Computed values

| crystal | space group | case | functional | result | experiment |
|---|---|---|---|---|---|
| Hg2SeS | C2/m | - | HSE06 hybrid DFT | calculated lowest direct bandgap 0.918 eV; direction-averaged hole mass m_h (harmonic mean) 0.425 m₀ | - |
| orthorhombic ordered Mg0.75Zn0.25S0.5Te0.5 | No. 25 | - | GW (G0W0@r2SCAN) | calculated lowest direct bandgap 3.294 eV | - |
| Na2PbI4 | Cmmm | +2.4% biaxial strain in the (001) plane | HSE06 hybrid DFT | calculated lowest direct bandgap 3.851 eV | - |
| hexagonal BiFO | No. 186 | - | r2SCAN meta-GGA | calculated lowest direct bandgap 3.717 eV | BiFO (P4/nmm): band gap = 3.93 eV (powder, diffuse reflectance) |
| tetragonal ordered Cs1.5K0.5PtH2 | No. 115 | - | MGGAC | calculated lowest direct bandgap 2.108 eV | - |
| orthorhombic Mg2SSe2Zn | No. 44 | - | HSE06 hybrid DFT | calculated lowest direct bandgap 3.320 eV | - |
| rhombohedral Pb4Se5Sn | No. 166 | - | DD-PBE0 | calculated lowest direct bandgap 0.329 eV | - |
| GaAl3SbAs3 | R3m | - | HSE06 hybrid DFT | calculated lowest direct bandgap 1.389 eV | - |
| orthorhombic InS | No. 58 | +1% biaxial strain in the (001) plane | B1WC | calculated lowest direct bandgap 2.572 eV | unstrained InS (Pnnm): smallest direct gap = 2.44 eV (single crystal, 300 K, optical measurements) |
| trigonal ordered K0.5Na0.5CuSe | No. 164 | -3% biaxial strain in the (0001) plane | r2SCANh | calculated lowest direct bandgap 1.216 eV | - |
| rhombohedral ordered Mg0.25Cd0.25Zn0.5O | No. 160 | - | HSE06 hybrid DFT | calculated lowest direct bandgap 1.846 eV | - |
| GaAl2As2Sb | I-4m2 | at 6 GPa | r2SCAN meta-GGA | calculated lowest direct bandgap 1.523 eV | - |